SevenNet-0 (machine-learned potential) gives Ca5Bi2O2 [P4/mmm] (remark: without LO-TO splitting) a highest-frequency Γ mode without LO–TO splitting of 364 cm⁻¹.
Experimentally, CS2 (Cmce) has a highest zone-centre phonon of 1530 cm⁻¹ (ATR infrared). rVV10 predicts that carbon disulphide [P42/mnm] (remark: without LO-TO splitting) has a highest-frequency Γ mode without LO–TO splitting of 1478 cm⁻¹.
rVV10 gives ordered MgPb2I5.5Br0.5 [Pm] (remark: without LO-TO splitting) a highest-frequency Γ mode without LO–TO splitting of 234 cm⁻¹.
MACE-MPA-0 (machine-learned potential) predicts that InGa3BP5 [R3m] (remark: without LO-TO splitting) has a highest-frequency Γ mode without LO–TO splitting of 577 cm⁻¹.
PET-OMat-S (machine-learned potential) gives RuNi3Si2 [P-6m2] (remark: without LO-TO splitting) a highest-frequency Γ mode without LO–TO splitting of 419 cm⁻¹.
HSE06 predicts that Ti2VAu [Ama2] (remark: without LO-TO splitting) has a highest-frequency Γ mode without LO–TO splitting of 356 cm⁻¹.
BEEF-vdW predicts that In2ScPd3 [P4/mmm] (remark: without LO-TO splitting) has a highest-frequency Γ mode without LO–TO splitting of 225 cm⁻¹.
PBEsol gives Mo2OsTe4 [P-1] (remark: without LO-TO splitting) a highest-frequency Γ mode without LO–TO splitting of 289 cm⁻¹.